* Hf2ZrSnTi4O16 (space group C2): PBE (remark: doubtful: the cell and its end members may not have kept one structure) ΔE_mix vs. I-4 HfZrTi₂O₈ and I-4 HfSnTi₂O₈ -0.032 meV atom⁻¹
* gamma-magnesium orthosilicate, substitutional Ga on the Si site (Ga_{Si}), with 25% gallium: PBEsol net spin magnetic moment per cell 0.999 Bohr magnetons, maximum local spin moment 0.130 Bohr magnetons
* tetragonal lanthanum oxyiodide (LaOI) (space group #129), nanosheet, 2 ML: r2SCAN+D3(BJ) mean nearest-neighbour distance 2.754 angstrom, vertical height h between the lowest and highest atoms 15.35 angstrom, average interlayer spacing 9.186 angstrom
* orthorhombic GeSiO₄ (space group #65), (010) surface plane, 9.3 Å thick layer: LDA ionization energy 7.88 eV
* stishovite (silicon dioxide) (space group #136), (001) surface plane, 8.1 Å thick layer: PW91 (remark: doubtful: it includes the strain energy of another functional's geometry) surface energy γ 2.46 J/m²; vs expt.: SiO2 (phase not stated): mean surface energy 0.307 J/m² (silica)
* orthorhombic Al₂InSbAs₂ (space group #44), (100) surface plane, 8.4 Å thick layer: LDA conduction band minimum below the vacuum level 4.21 eV
* NbMoSe2Te2 (space group P-6m2), V substituting for Nb, 25% V: vdW-DF (remark: doubtful) D(E) averaged from about 0.4 eV below to about 0.4 eV above EF 0.445 states/eV per atom, spin polarisation near the Fermi level -14.21 %
* orthorhombic Mn₂WB₄ (space group #71), (010) surface plane, 6.2 Å thick layer: PBE surface energy γ 3.16 J/m²
* orthorhombic NbTaP₂ (space group #44): r2SCAN cell length a 3.324 angstrom, cell length b 6.643 angstrom, unit cell dimension c 5.760 angstrom
* B1 strontium telluride, (110) surface plane, 9.5 Å thick layer: PBE calculated minimum direct band gap 1.824 eV; vs expt.: bulk SrTe (Fm-3m): smallest direct gap 3.6 eV (optical spectroscopy)
* tetragonal AlCuCoMn (space group #99), (110) surface plane, 4.2 Å thick layer: PBE (remark: not the ground state) surface energy γ 1.61 J/m²
* rhombohedral Al₂InSc₂N₅ (space group #166), substitutional Mg on the Sc site (Mg_{Sc}), with 25% magnesium: vdW-DF-C09 (remark: doubtful) net spin magnetic moment per cell 0.224 Bohr magnetons, maximum local spin moment 0.118 Bohr magnetons
* rhombohedral ZnCdAsI (space group #160), (11-20) surface plane, 4.4 Å thick layer: PBE conduction band minimum below the vacuum level 3.16 eV
* cubic Ir₂MgSi (space group #225): PBEsol D(E) averaged from about 0.4 eV below to about 0.4 eV above EF 0.442 states/eV per atom
* rutile vanadium dioxide (space group #136), (100) surface plane, 9.1 Å thick layer: PBE D(E) averaged from about 0.2 eV below to about 0.2 eV above EF 0.384 states/eV per atom, spin polarisation near the Fermi level 99.07 %, maximum local spin moment 1.337 Bohr magnetons
* Hf₃TeSe₂S₃, nanosheet: HSEsol calculated electronic band gap 1.16 eV
* MoSSe (space group P63mc): PBEsol calculated minimum direct band gap 1.595 eV
* monoclinic GaInO₃ (space group #12), (100) surface plane, 19.0 Å thick layer: SCAN calculated minimum direct band gap 2.354 eV; vs expt.: bulk GaInO3 (β-Ga2O3 type, C2/m): band gap 3.3 eV (approximate)
* CdO (space group Fm-3m), neutral Cd vacancy, 32-atom cell, Cd-rich: PBE (remark: doubtful: it includes the strain energy of another functional's geometry) E_form 3.52 eV
* hexagonal Zr₄Hf (space group #187): PBEsol D(E) averaged from about 0.4 eV below to about 0.4 eV above EF 1.117 states/eV per atom
* tetragonal SnMg₂SiN₄ (space group #82): PBE me* 0.25 m_e
* monoclinic BiNaO₂ (space group #15): MACE-MPA-0 (machine-learned potential) V/N 16.0 Å³/atom; vs expt.: volume 15.60 Å³/atom (diffraction)
* ThCr2Si2-type Ru₂BaAs₂, (101) surface plane, 7.9 Å thick layer: PBE D(E) averaged from about 0.2 eV below to about 0.2 eV above EF 0.951 states/eV per atom
* BiSbSeTe2 (space group P2/m), sheet, 1 layer: PBE+D3(BJ) conduction band minimum below the vacuum level 4.34 eV
* beta-molybdenum digermanide (space group #139), (110) surface plane, 4.7 Å thick layer: PBEsol (remark: doubtful: it includes the strain energy of another functional's geometry) surface energy γ 1.86 J/m²
* trigonal AlYN₂ (space group #156), (11-20) surface plane, 3.4 Å thick layer: PBEsol surface energy γ 0.99 J/m²
* ScZnInO4 (space group R3m), neutral Zn-on-Sc antisite, 28-atom cell: LDA net spin magnetic moment per cell 0.916 Bohr magnetons, maximum local spin moment 0.240 Bohr magnetons
* tetragonal Ru₂NbSrSi₂ (space group #99), substitutional Bi on the Si site (Bi_{Si}) (site 2 of 2), with 25% bismuth: PBEsol D(E) averaged from about 0.4 eV below to about 0.4 eV above EF 0.602 states/eV per atom
* B1 germanium carbide, (001) surface plane, 8.7 Å thick layer: LDA (remark: doubtful: it includes the strain energy of another functional's geometry) surface energy γ 1.00 J/m²
* orthorhombic Al₆TaTi (space group #65): rev-vdW-DF2 D(E) averaged from about 0.4 eV below to about 0.4 eV above EF 0.318 states/eV per atom
* InSbTe3 (space group R3m), sheet, 1 layer: PBE+D3(BJ) (remark: doubtful) ionization energy 5.18 eV
* tetragonal Co₂Cu₂AsSb (space group #99), neutral Cu antisite on the Sb site (Cu_{Sb}), 24-atom simulation cell: PBE mean radial displacement of the defect's first coordination shell (positive outward) -0.118 angstrom, maximum atomic displacement in the host lattice 0.256 angstrom